Computed values

TASK run on AsCaIZn in Pmm2 (remark: doubtful) finished: hole effective mass (harmonic mean over directions) = 1.808 mₑ
PBE run on TiSn2S6, sheet finished: hole effective mass (harmonic mean over directions) = 0.326 mₑ
r2SCAN run on Mo₂O₈Zr, two-dimensional (2D) nanosheet (remark: doubtful) finished: hole effective mass (harmonic mean over directions) = 5.854 mₑ
vdW-DF-cx run on CdS₂Sn, two-dimensional (2D) nanosheet, at the lattice parameters of SnCdSe₂ finished: hole effective mass (harmonic mean over directions) = 0.649 mₑ
PBE+D3(BJ) run on IInTe in P2₁/c finished: hole effective mass (harmonic mean over directions) = 0.580 mₑ
PBEsol run on LiScSe₂ in Pna2₁, at the lattice parameters of LiInSe₂ (remark: doubtful) finished: hole effective mass (harmonic mean over directions) = 2.172 mₑ
GFN1-xTB (tight binding) run on SSe₃W₂ in Cm finished: hole effective mass (harmonic mean over directions) = 0.693 mₑ
PBE+U run on Ba₂O₆TiZr in P4/mmm, at 4 GPa (remark: doubtful) finished: hole effective mass (harmonic mean over directions) = 1.236 mₑ
PBEsol run on BeHgTe₃Zn in Cm finished: hole effective mass (harmonic mean over directions) = 0.191 mₑ
LDA run on Cs₂F₆Sn in Fm3̄m (remark: doubtful) finished: hole effective mass (harmonic mean over directions) = 4.959 mₑ
PBE run on InAl3P2As2 in R3m, -0.75% biaxial strain in the (0001) plane finished: hole effective mass (harmonic mean over directions) = 0.279 mₑ
r2SCAN run on CdO₃Sn in C2/m, -3% (001) biaxial strain (remark: doubtful) finished: hole effective mass (harmonic mean over directions) = 4.508 mₑ, E(ε) − E(0) = 12.89 meV per atom
PBE run on B₂NP, two-dimensional (2D) nanosheet, uniaxial strain of +1.6% parallel to the shortest primitive vector, no Poisson relaxation finished: hole effective mass (harmonic mean over directions) = 0.317 mₑ, E(ε) − E(0) = 4.623 meV per atom, in-plane uniaxial stress (+ tensile, − compressive) = 2.699 N/m
LDA run on SnO2 in P42/nmc finished: hole effective mass (harmonic mean over directions) = 1.016 mₑ
LDA+U run on CNiO₃ in R3̄c finished: hole effective mass (harmonic mean over directions) = 2.551 mₑ, largest local spin magnetic moment μ_spin = 1.698 μB [lab value: ordered moment 1.9 μB (for Ni, at 4.5 K, by neutron diffraction, on a powder)]
PBEsol run on ClHLi₂ in P4/mbm finished: hole effective mass (harmonic mean over directions) = 0.702 mₑ